First-principles data

DFT-r2SCAN gives Al2Si2O7 (C2/m) a mean atomic volume of 9.8 A^3/atom.

PET-OMat-S+D3(BJ) (machine-learned potential) predicts that ordered Mg0.5Cd0.5S (P-4m2) (-3.6% biaxial strain in the (001) plane) has a mean atomic volume of 23.1 A^3/atom.

DFT-r2SCAN gives Pd7Cu (Fm-3m) a mean atomic volume of 14.5 A^3/atom.

DFT-r2SCAN gives LaYO4 (P1) (+1.5% biaxial strain in the (010) plane) a mean atomic volume of 14.4 A^3/atom.

r2SCAN+rVV10 gives YZn2AlGa (F222) a mean atomic volume of 17.8 A^3/atom.

TM gives Si2MoVN4 (P3m1) a mean atomic volume of 10.2 A^3/atom.

optB86b-vdW gives nickel(II) telluride (R-3m) a mean atomic volume of 21.0 A^3/atom. Measurements on NiTe (P63/mmc) find a volume of 18.15 Å³/atom (diffraction).

rVV10 gives Pb2As2STe4 (R3m) a mean atomic volume of 31.2 A^3/atom.

DFT-r2SCAN gives MnFeIr6Al4 (C2/m) a mean atomic volume of 13.6 A^3/atom.

DFT-r2SCAN gives NiB (Cmcm) a mean atomic volume of 7.9 A^3/atom. When it is measured, the volume is 8.02 Å³/atom (diffraction).

PET-OMAD-S (machine-learned potential) gives CrVO4-type indium phosphate (Cmcm) a mean atomic volume of 12.2 A^3/atom. Experiment gives InPO4 (Cmcm) a volume of 11.75 Å³/atom (diffraction).

DFT-r2SCAN gives AgCd2AlTe4 (I-42m) (+3% biaxial strain in the (001) plane) a mean atomic volume of 33.5 A^3/atom.